Computed values

calcite-type ScBO$_3$ (#167) | SevenNet-l3i5 (machine-learned potential) | volume 10 Å³/atom; vs measured: volume 9.93 Å³/atom (diffraction)
Hf$_2$PbBaO$_6$ (#123) | DFT (PBEsol) | volume 14 Å³/atom
TiSi$_5$C$_6$ (#156), -1% uniaxial strain along [11-20] | PET-OMat-S (machine-learned potential) | volume 11 Å³/atom
rutile MgF2 (P42/mnm), -3% uniaxial strain along [100] | DFT (PBEsol) | volume 11 Å³/atom; vs measured: unstrained MgF2 (P42/mnm): volume 10.73 Å³/atom (diffraction)
Co$_2$MnGe (#225) | RPBE | volume 12 Å³/atom
GaBSb2 (C2/m) | r2SCAN meta-GGA | volume 20 Å³/atom
WO$_3$ (#221), -3% biaxial strain in the (110) plane | PET-OMAD-S (machine-learned potential) | volume 13 Å³/atom; vs measured: unstrained WO3 (P21/c): volume 13.24 Å³/atom (diffraction)
HgMgS$_2$ (#160), +3% biaxial strain in the (0001) plane | vdW-DF-cx | volume 25 Å³/atom
Pb$_6$Fe$_6$Nb (#191) | DFT (PBEsol) | volume 18 Å³/atom
ZnN$_4$H$_8$Br$_2$ (#12), -1% biaxial strain in the (001) plane | DFT (PBEsol) | volume 10 Å³/atom
GeSi$_2$C$_2$Sn (#44), +0.5% uniaxial strain along [010] | MACE-MPA-0 (machine-learned potential) | volume 15 Å³/atom
Mo2GaC MAX phase (P63/mmc), -2.4% biaxial strain in the (11-20) plane | r2SCAN meta-GGA | volume 13 Å³/atom